BAl4As4Sb (space group I-4m2) by vdW-DF2 → volume per atom 24 Å^3/atom
YLu3S8 (space group P1) by DFT-r2SCAN → εs 11
Co7Cu (space group Fm-3m) by DFT-r2SCAN → calculated band gap Eg 0.0 eV
Pd2P4S5O7 (space group P1) by DFT-r2SCAN → εs 7
SrSnO3 (space group R-3) by DFT-r2SCAN → formation energy -2.4 eV/atom
MgPdCuGe (space group F-43m) by GAM → average DOS within approximately ±0.2 eV of the Fermi level 0.275 states/eV per atom, average band velocity magnitude at EF 9.243 10⁵ m/s, polycrystalline shear modulus in the Voigt-Reuss-Hill approximation 41.42 GPa, Young's modulus (Voigt–Reuss–Hill average) 107.1 GPa, C11 107.4 GPa, C12 75.90 GPa
Si5CGe4 (space group R3m) by SevenNet-l3i5 (machine-learned potential) (remark: without LO-TO splitting) → ω_max(Γ) 662 cm⁻¹
Zn4Cd2Te5Se (space group Cm) by DFT-r2SCAN → calculated band gap Eg 1.2 eV
Sr2PtH4 (space group I4/mmm) by DFT-r2SCAN → εs 14
Rb3PTe4 (space group I-43m) by TPSSh → calculated lowest direct band-gap energy E_dir 1.442 eV
Ge2SeTe (space group R3m), +3% biaxial strain in the (0001) plane, other dimensions held by r2SCAN+rVV10 → strain-induced change in total energy 14.61 meV atom⁻¹, mean in-plane stress σ∥ (positive = tensile) 2.826 GPa
wurtzite GaP (space group P63mc), -2.25% biaxial strain in the (11-20) plane, other dimensions held by PET-MAD-S 1.6 (machine-learned potential) → strain-induced change in total energy 13.29 meV atom⁻¹, mean in-plane stress σ∥ (positive = tensile) -4.936 GPa
Ti2NiPd5 (space group I4/mmm) by r2SCAN+rVV10 → average DOS within approximately ±0.4 eV of the Fermi level 0.781 states/eV per atom, enthalpy of mixing ΔH_mix from the Pm-3m end members TiNi3 and TiPd3 32.74 meV atom⁻¹
cubic BAs (space group F-43m), +1.6% uniaxial strain along [110] by PET-OMat-S (machine-learned potential) (remark: without LO-TO splitting) → ω_max(Γ) 686 cm⁻¹ [experiment: unstrained BAs (zinc blende, F-43m): highest zone-centre phonon = 698 cm⁻¹ (single crystal, 294 K, Raman spectroscopy)]
Ba2MgIn3 (space group Cm) by DFT-r2SCAN → average DOS within approximately ±0.2 eV of the Fermi level 0.483 states/eV per atom
IrCu3Ag2 (space group P-3m1) by MACE-MPA-0 (machine-learned potential) (remark: without LO-TO splitting) → ω_max(Γ) 194 cm⁻¹
B3AlN3As (space group Amm2), at 1.5 GPa by DFT-PBEsol → volume per atom 9 Å^3/atom
Li6SbAs (space group P-3m1), 2 + 2 superlattice by DFT-PBEsol → harmonic mean of the directional hole effective masses 0.425 m₀, polycrystalline shear modulus in the Voigt-Reuss-Hill approximation 26.65 GPa, Young's modulus (Voigt–Reuss–Hill average) 62.79 GPa, Poisson's ratio (Voigt–Reuss–Hill average) 0.178, longitudinal sound speed in the polycrystalline material 4.910 km/s, vt (polycrystal) 3.072 km/s
Ba2La2Cu2S4TeSe (space group Amm2) by PBEsol+D3 → volume per atom 26 Å^3/atom
ZrTaMo3 (space group Fmm2) by MACE-MPA-0 (machine-learned potential) → volume per atom 17 Å^3/atom
InCu (space group P63/mmc) by RPA@r2SCAN → formation energy 0.0 eV/atom
Ca2HgO2Cl2 (space group C2/m) by DFT-PBEsol → compression modulus 48 GPa
BaSr7Pb16 (space group Pm) by MGGAC → average DOS within approximately ±0.4 eV of the Fermi level 0.371 states/eV per atom
CdGa2O4 (space group P-42m), +1.2% biaxial strain in the (001) plane by r2SCAN0 → calculated lowest direct band-gap energy E_dir 4.127 eV [experiment: unstrained CdGa2O4 (Fd-3m): band gap = 3.5 eV (powder, diffuse reflectance)]
CuAu-ordered CuGaSe2 by PET-OMAD-S (machine-learned potential) → volume per atom 21 Å^3/atom [experiment: CuGaSe2 (I-42d): volume = 21.76 Å³/atom (293 K, diffraction)]
RbLiZrF6 (space group P312) by DFT (LDA) → polycrystalline shear modulus in the Voigt-Reuss-Hill approximation 12.72 GPa, Young's modulus (Voigt–Reuss–Hill average) 33.87 GPa, C11 56.82 GPa, C12 29.71 GPa, C13 23.97 GPa
Zr2AlN (space group R-3m), on the lattice of Ti2AlN by DFT-PBEsol → average DOS within approximately ±0.2 eV of the Fermi level 0.297 states/eV per atom, average band velocity magnitude at EF 5.076 10⁵ m/s, orientationally averaged unscreened plasma frequency 4.365 eV, Drude plasma frequency for light polarized in the basal plane 4.520 eV, c-axis Drude plasma frequency 4.037 eV, direction-averaged ρλ 15.43 10⁻¹⁶ Ω m²
WMoRu2 (space group Pmmm) by DFT-PBEsol → Poisson's ratio (Voigt–Reuss–Hill average) 0.312, longitudinal sound speed in the polycrystalline material 5.992 km/s, vt (polycrystal) 3.130 km/s, ΘD (elastic) 428.0 K
In2Ga4NP4As (space group P1), -0.5% biaxial strain in the (100) plane by PET-OMAD-S+D3(BJ) (machine-learned potential) → strain-induced change in total energy 0.425 meV atom⁻¹, mean in-plane stress σ∥ (positive = tensile) -0.697 GPa
Ca2Cu (space group I4/mmm) by DFT-PBEsol → electron-phonon resistivity at 300 K 14 μΩ·cm
YSc2Cu3O6 (space group C2/m) by DFT-HSE06 → calculated band gap Eg 3.7 eV
Mg2InSc3Cu6 (space group Immm) by DFT-r2SCAN → In–neighbour distance averaged over the 8 closest atoms 2.810 Å